Crystal & Space group & Theory & Remark & Result & measured \\
\hline
uranium aluminum silicide (UAlSi) & I4$_{1}$md & DFT (r2SCAN) & - & largest atomic moment 2.46 μB; magnetisation 0.00 T; size of the spin polarisation at Fermi level 0.0 %; lead of parallel spins over the best other order -13 meV per magnetic atom & - \\
potassium vanadium tungsten bromide (KVWBr$_{6}$) & P312 & r2SCAN+U & the magnetic order is undecided & largest atomic moment 2.61 μB; magnetisation 0.24 T; lead of parallel spins over the best other order -0.1 meV per magnetic atom & - \\
CuV2O6 & P-1 & DFT (r2SCAN) & the magnetic order is undecided & largest atomic moment 0.65 μB; magnetisation 0.11 T; lead of parallel spins over the best other order 0.0 meV per magnetic atom & ordered moment = 0.72 μB (triclinic, for Cu, 0 K, powder neutron diffraction with NMR extrapolation) \\
Na2CrS2 & Cmc21 & DFT (r2SCAN) & - & largest atomic moment 3.33 μB; magnetisation 0.00 T; lead of parallel spins over the best other order -9 meV per magnetic atom & - \\
strontium gadolinium molybdenum oxide (SrGdMoO$_{4}$) & Cmc2$_{1}$ & r2SCAN+U & - & largest atomic moment 6.82 μB; magnetisation 0.00 T; lead of parallel spins over the best other order -53 meV per magnetic atom & - \\
MgCo$_{2}$Ni$_{2}$Ga$_{3}$ intermetallic & P4/mmm & DFT (r2SCAN) & - & largest atomic moment 0.64 μB; magnetisation 0.00 T; size of the spin polarisation at Fermi level 0.0 %; lead of parallel spins over the best other order -21 meV per magnetic atom & - \\
silver beryllium fluoride (AgBeF$_{5}$) & P4/n & DFT (r2SCAN) & - & largest atomic moment 0.83 μB; magnetisation 0.00 T; lead of parallel spins over the best other order -84 meV per magnetic atom & - \\
MgFe3B8O16 & C2 & r2SCAN+U & the magnetic order is undecided & largest atomic moment 3.47 μB; magnetisation 0.21 T; lead of parallel spins over the best other order -4 meV per magnetic atom & - \\
AsMn$_{2}$NaS & I4$_{1}$md & DFT (r2SCAN) & - & largest atomic moment 3.88 μB; magnetisation 0.00 T; lead of parallel spins over the best other order -514 meV per magnetic atom & - \\
potassium manganese bromide (K$_{2}$MnBr$_{5}$) & P4/mmm & r2SCAN+U & - & largest atomic moment 4.11 μB; magnetisation 0.17 T; size of the spin polarisation at Fermi level 100 %; lead of parallel spins over the best other order 9 meV per magnetic atom & - \\
potassium manganese antimonide (KMn$_{4}$Sb$_{3}$) & P4/mmm & DFT (r2SCAN) & - & largest atomic moment 4.18 μB; magnetisation 0.00 T; lead of parallel spins over the best other order -287 meV per magnetic atom & - \\
copper manganese gallium sulfide (CuMnGaS$_{3}$) & Cm & DFT (r2SCAN) & - & largest atomic moment 4.11 μB; magnetisation 0.00 T; lead of parallel spins over the best other order -65 meV per magnetic atom & - \\
AgSnF8 & C2/c & DFT (r2SCAN) & - & largest atomic moment 0.39 μB; magnetisation 0.00 T; lead of parallel spins over the best other order -2 meV per magnetic atom & - \\
I$_{2}$Li$_{2}$Ni$_{3}$O$_{12}$ & R-3 & DFT (r2SCAN) & - & largest atomic moment 1.78 μB; magnetisation 0.00 T; size of the spin polarisation at Fermi level 100 %; lead of parallel spins over the best other order -34 meV per magnetic atom & - \\
Gd$_{6}$MgZnAl$_{2}$ intermetallic & Cmm2 & DFT-PBE & - & largest atomic moment 7.47 μB; magnetisation 2.04 T; size of the spin polarisation at Fermi level 6 %; lead of parallel spins over the best other order 19 meV per magnetic atom & - \\
K3Os2O7 & I4/mmm & DFT (r2SCAN) & - & largest atomic moment 0.71 μB; magnetisation 0.00 T; size of the spin polarisation at Fermi level 0.0 %; lead of parallel spins over the best other order -107 meV per magnetic atom & - \\
FeO$_{6}$SbSr$_{2}$ & C2/m & r2SCAN+U & - & largest atomic moment 4.01 μB; magnetisation 0.00 T; lead of parallel spins over the best other order -45 meV per magnetic atom & - \\
uranium niobium antimonide (U$_{3}$NbSb$_{5}$) & P6$_{3}$/mcm & DFT (r2SCAN) & the magnetic order is undecided & largest atomic moment 2.59 μB; magnetisation 0.17 T; size of the spin polarisation at Fermi level 23 %; lead of parallel spins over the best other order -4 meV per magnetic atom & - \\
Mn$_{3}$Rh intermetallic & C222$_{1}$ & DFT (r2SCAN) & - & largest atomic moment 3.71 μB; magnetisation 0.00 T; size of the spin polarisation at Fermi level 0.0 %; lead of parallel spins over the best other order -275 meV per magnetic atom & Mn3Rh (cubic, Pm-3m): ordered moment = 3.5 μB (for Mn, 4.2 K) \\
europium copper phosphide (EuCuP) & I4$_{1}$md & DFT (r2SCAN) & - & largest atomic moment 6.75 μB; magnetisation 1.41 T; size of the spin polarisation at Fermi level 100 %; lead of parallel spins over the best other order 31 meV per magnetic atom & - \\
rubidium iron sulfide (Rb$_{4}$Fe$_{2}$S$_{5}$) & P-1 & DFT-PBE & - & largest atomic moment 2.99 μB; magnetisation 0.00 T; lead of parallel spins over the best other order -421 meV per magnetic atom & - \\
rubidium chromium fluoride (RbCrF$_{4}$) & C2/c & r2SCAN+U & - & largest atomic moment 2.37 μB; magnetisation 0.00 T; lead of parallel spins over the best other order -7 meV per magnetic atom & - \\
FeO$_{4}$P & I-4 & DFT (r2SCAN) & - & largest atomic moment 3.76 μB; magnetisation 0.00 T; lead of parallel spins over the best other order -23 meV per magnetic atom & FeO4P (Pnma): ordered moment = 4.15 μB (for Fe, at 2 K, by neutron diffraction, on a powder) \\
NiV(BO3)2 & R-3 & r2SCAN+U & - & largest atomic moment 1.72 μB; magnetisation 0.00 T; lead of parallel spins over the best other order -16.7 meV per magnetic atom & - \\
manganese niobium nitride (MnNb$_{4}$N$_{5}$) & Pmm2 & DFT (r2SCAN) & - & largest atomic moment 3.85 μB; magnetisation 0.00 T; size of the spin polarisation at Fermi level 0.0 %; lead of parallel spins over the best other order -32 meV per magnetic atom & - \\
Ag$_{2}$Fe$_{2}$Se$_{3}$Te & C2 & hybrid DFT (HSE06) & - & largest atomic moment 3.71 μB; magnetisation 0.00 T & - \\
MnV5O6 & Pmmm & r2SCAN+U & - & largest atomic moment 4.18 μB; magnetisation 0.00 T; lead of parallel spins over the best other order -267 meV per magnetic atom & - \\
rubidium palladium chloride (Rb$_{5}$Pd$_{2}$Cl$_{9}$) & C2/m & DFT (r2SCAN) & - & largest atomic moment 0.94 μB; magnetisation 0.00 T; lead of parallel spins over the best other order -115 meV per magnetic atom & - \\
potassium nickel oxide (KNiO$_{2}$) & Cmcm & r2SCAN+rVV10 & the magnetic order is undecided & largest atomic moment 0.64 μB; magnetisation 0.17 T & - \\
iron selenide (FeSe) & P4/nmm & DFT (r2SCAN) & - & largest atomic moment 3.07 μB; magnetisation 0.00 T; lead of parallel spins over the best other order -336 meV per magnetic atom & - \\
Ni2F5 & P-1 & r2SCAN+U & - & largest atomic moment 1.73 μB; magnetisation 0.12 T; lead of parallel spins over the best other order -9 meV per magnetic atom & - \\
Ba2CrOsO6 & P63/mmc & r2SCAN+U & - & largest atomic moment 2.32 μB; magnetisation 0.00 T; lead of parallel spins over the best other order -159 meV per magnetic atom & - \\